{"compound": "GaAl", "space_group": "P-3m1", "system": "+3.6% biaxial strain in the (0001) plane", "method": "PET-MAD-S 1.6 (machine-learned potential)", "volume per atom [A^3/atom]": 17.1}
{"compound": "rhombohedral Al6ScInN8", "space_group": "R-3m", "system": "biaxial ε_∥ = +2%, (0001) plane", "method": "PET-OMAD-S+D3(BJ) (machine-learned potential)", "volume per atom [A^3/atom]": 9.3}
{"compound": "tetragonal YbBi2O4Cl", "space_group": "P4/mmm", "method": "DFT-PBE", "volume per atom [A^3/atom]": 17.2, "measured": "volume 16.21 Å³/atom (diffraction)"}
{"compound": "monoclinic PbZn3Se2Te2", "space_group": "Cm", "method": "SevenNet-l3i5+D3(BJ) (machine-learned potential)", "volume per atom [A^3/atom]": 28.0}
{"compound": "AlB2-type YB2", "space_group": "P6/mmm", "system": "-2% uniaxial strain along [11-20]", "method": "DFT-PBEsol", "volume per atom [A^3/atom]": 11.7, "measured": "unstrained YB2 (P6/mmm): volume 12.12 Å³/atom (diffraction)"}
{"compound": "rhombohedral SbBiSeTe2", "space_group": "R3m", "method": "PBE+D3(BJ)", "volume per atom [A^3/atom]": 30.7}
{"compound": "spherocobaltite (CoCO3)", "method": "DFT-PBEsol", "volume per atom [A^3/atom]": 9.0, "measured": "volume 9.39 Å³/atom (diffraction)"}
{"compound": "rhombohedral Cd5S2Se2Te", "space_group": "R3m", "method": "DFT (LDA)", "volume per atom [A^3/atom]": 27.1}
{"compound": "tetragonal MnFe6Co", "space_group": "I4/mmm", "method": "DFT-PBE", "volume per atom [A^3/atom]": 11.4}
{"compound": "orthorhombic CrO3", "space_group": "Ama2", "system": "+1.5% [001] uniaxial strain", "method": "PET-OMAD-S+D3(BJ) (machine-learned potential)", "volume per atom [A^3/atom]": 13.9, "measured": "unstrained CrO3 (Ama2): volume 14.71 Å³/atom (diffraction)"}
{"compound": "trigonal TiTaW2", "space_group": "P-3m1", "method": "DFT-PBEsol", "volume per atom [A^3/atom]": 16.1}
{"compound": "Al2AsSb", "space_group": "P3m1", "system": "+2% uniaxial strain along [1-100]", "method": "PET-OMAD-S+D3(BJ) (machine-learned potential)", "volume per atom [A^3/atom]": 25.3}
{"compound": "tetragonal Ta5Nb2Ru7", "space_group": "P4/mmm", "method": "DFT-PBEsol", "volume per atom [A^3/atom]": 15.6}
{"compound": "orthorhombic AuCuNiSn", "space_group": "Pmn21", "system": "-0.5% [001] uniaxial strain", "method": "DFT-PBE", "volume per atom [A^3/atom]": 15.5}
{"compound": "trigonal Ga5AlSb6", "space_group": "P3m1", "method": "DFT-PBE", "volume per atom [A^3/atom]": 30.0}
{"compound": "rhombohedral LiGaSe2", "space_group": "R3m", "system": "Pm configuration, 50% heteroatomic pairs", "method": "revPBE+D3(BJ)", "volume per atom [A^3/atom]": 22.2, "measured": "LiGaSe2 (Pna21): volume 22.98 Å³/atom (diffraction)"}
{"compound": "In3AlGa2N6", "space_group": "P31m", "method": "DFT-PBE", "volume per atom [A^3/atom]": 13.7}
{"compound": "orthorhombic Sn3HfZr2O9", "space_group": "Cmmm", "method": "SevenNet-l3i5 (machine-learned potential)", "volume per atom [A^3/atom]": 14.6}
{"compound": "hexagonal SnSSe", "space_group": "P63mc", "method": "PBE+D3(BJ)", "volume per atom [A^3/atom]": 22.9}
{"compound": "In3P2As", "space_group": "P3m1", "system": "-0.75% biaxial strain in the (0001) plane", "method": "GFN1-xTB (tight binding)", "volume per atom [A^3/atom]": 26.8}
{"compound": "tetragonal SrCaZrTiO6", "space_group": "P4/n", "system": "-1.2% [110] uniaxial strain", "method": "rigid-ion Morse (force field)", "volume per atom [A^3/atom]": 12.6}
{"compound": "trigonal Al2InGaO6", "space_group": "P-3m1", "system": "+0.75% [0001] uniaxial strain", "method": "CHGNet 0.3.0 (machine-learned potential)", "volume per atom [A^3/atom]": 10.6}
{"compound": "trigonal TiMoN2", "space_group": "P-3m1", "system": "P-3m1 configuration, 62% heteroatomic pairs", "method": "DFT-PBE", "volume per atom [A^3/atom]": 9.9}
{"compound": "orthorhombic BaSrRu2O6", "space_group": "Amm2", "system": "+3% [100] uniaxial strain", "method": "MACE-MPA-0 (machine-learned potential)", "volume per atom [A^3/atom]": 13.3}